Q: What does PBE give for BaNi2(AsO4)2 [R-3]?
A: The calculated band gap is 1.5 eV.

Task: estimate the HSEsol result for LiBaSb [P-6m2].
Answer: calculated least direct gap 1.27 eV, calculated band gap with spin-orbit coupling 1.05 eV, density 4.76 g/cm³ and energy above competing phases 22 meV/atom

Q: What does HSE06 give for thallium manganese gallium oxide (TlMn3GaO8) [R-3m, No. 166]?
A: The calculated band gap is 3.0 eV.

Task: estimate the r²SCAN result for UWC2 [Pnma].
Answer: formation energy -0.4 eV/atom

Q: What does PBE give for the Y-Mg-Ga compound YMgGa [P-62m, No. 189]?
A: The density is 4.46 g/cm³, the energy above competing phases is -43 meV/atom, the cohesive energy is 3.29 eV/atom and the states at Fermi level is 0.14 per eV per atom.

Q: What does HSE06 give for Cu4SiS4 [I-42m, No. 121]?
A: The calculated least direct gap is 2.39 eV and the density is 4.33 g/cm³.

Q: What does r²SCAN give for copper niobium oxide (Cu3Nb2O8) [P-1, No. 2]?
A: The net magnetic moment is 0.0 μB/atom.

Q: What does r²SCAN give for the Mn-Pd compound Mn2Pd [Pnma, No. 62]?
A: The net magnetic moment is 0.1 μB/atom.

Task: estimate the r²SCAN result for calcium germanide (Ca9Ge) [I4/mmm, No. 139].
Answer: volume 42 Å³/atom

Q: What does r²SCAN+rVV10 give for Ni4SiSe2 [P2_1/m, No. 11]?
A: The density is 6.84 g/cm³, the energy above competing phases is 79 meV/atom, the cohesive energy is 4.63 eV/atom and the states at Fermi level is 0.67 per eV per atom.

Q: What does r²SCAN+rVV10 give for the Sc-Bi compound Sc2Bi [P4/nmm, No. 129]?
A: The formation energy is -0.7 eV/atom.

Q: What does PBE give for HfSeS [Pnma, No. 62]?
A: The volume is 24 Å³/atom.

Task: estimate the r²SCAN+U result for iron fluoride (FeF3) [R-3, No. 148].
Answer: volume 14 Å³/atom
Experimentally, FeF3 (R-3c) has a volume of 12.98 Å³/atom (diffraction).

Q: What does r²SCAN give for cobalt fluoride (CoF4) [Cmce, No. 64]?
A: The formation energy is -1.8 eV/atom.

Task: estimate the r²SCAN+rVV10 result for RbCa2BrF4 [P4mm].
Answer: density 3.58 g/cm³, energy above competing phases 136 meV/atom and cohesive energy 4.86 eV/atom

Task: estimate the r²SCAN result for orthorhombic BaSiO3.
Answer: shear modulus 31 GPa and Young's modulus 80 GPa